First-principles data

| compound | symmetry | system | method | result | measured |
|---|---|---|---|---|---|
| LuFeO3 (lutetium iron oxide) | P63cm | -1.6% uniaxial strain along [0001] | PBE | lattice parameter a 6.083 Å; cell parameter along the c axis 11.21 Å; ρ_calc 7.731 g/cc; mean nearest-neighbour distance 1.979 Å; distance from lutetium to the closest atom in its first coordination shell 2.221 Å; longest Lu–neighbour distance in the first coordination sphere 2.333 Å | unstrained LuFeO3 (Pnma): density 8.46 g/cm³ (single crystal, X-ray density, X-ray diffraction); unstrained LuFeO3 (hexagonal, P63cm): a = 5.993, c = 11.634 Å |
| W3Ge2Si4 | Fmm2 | - | r²SCAN | lattice parameter a 4.597 Å; lattice constant b 13.80 Å; cell parameter along the c axis 7.926 Å; ρ_calc 10.69 g/cc; mean nearest-neighbour distance 2.601 Å; distance from silicon to the closest atom in its first coordination shell 2.583 Å | - |
| chalcopyrite CuBS2 | - | - | PBEsol | lattice parameter a 4.946 Å; cell parameter along the c axis 9.012 Å; ρ_calc 4.172 g/cc; mean nearest-neighbour distance 2.014 Å; distance from sulfur to the closest atom in its first coordination shell 1.938 Å; longest S–neighbour distance in the first coordination sphere 1.938 Å | a = 5.044, c = 8.947 Å (powder X-ray diffraction) |
| TaSbCl | P3m1 | - | PBE+D3(BJ) | lattice parameter a 3.149 Å; cell parameter along the c axis 7.494 Å; ρ_calc 8.726 g/cc; mean nearest-neighbour distance 2.671 Å; distance from antimony to the closest atom in its first coordination shell 2.961 Å; longest Sb–neighbour distance in the first coordination sphere 3.149 Å | - |
| sodium lanthanum titanate (NaLaTi2O6) | Pmm2 | at 5 GPa | LDA | lattice parameter a 3.788 Å; lattice constant b 7.682 Å; cell parameter along the c axis 3.788 Å; ρ_calc 5.328 g/cc; mean nearest-neighbour distance 2.044 Å; distance from oxygen to the closest atom in its first coordination shell 1.848 Å | - |
| MoReTe4 (molybdenum rhenium telluride) | C2/m | +2.4% uniaxial strain along [010] | rev-vdW-DF2 | lattice parameter a 28.97 Å; lattice constant b 3.500 Å; cell parameter along the c axis 6.140 Å; ρ_calc 8.626 g/cc; mean nearest-neighbour distance 2.702 Å; distance from rhenium to the closest atom in its first coordination shell 2.664 Å | - |
| strontium hafnate (SrHfO3) | Imma | +1% uniaxial strain along [100] | PBEsol | lattice parameter a 5.813 Å; lattice constant b 8.078 Å; cell parameter along the c axis 5.757 Å; ρ_calc 7.717 g/cc; mean nearest-neighbour distance 2.155 Å; distance from strontium to the closest atom in its first coordination shell 2.494 Å | unstrained SrHfO3 (orthorhombic perovskite, Pnma): density 7.6 g/cm³ |
| RuNbO4 (ruthenium niobium oxide) | Cmmm | +2.4% biaxial strain in the (001) plane | PBE | lattice parameter a 6.858 Å; lattice constant b 6.896 Å; cell parameter along the c axis 2.987 Å; ρ_calc 6.066 g/cc; mean nearest-neighbour distance 2.030 Å; distance from ruthenium to the closest atom in its first coordination shell 2.042 Å | - |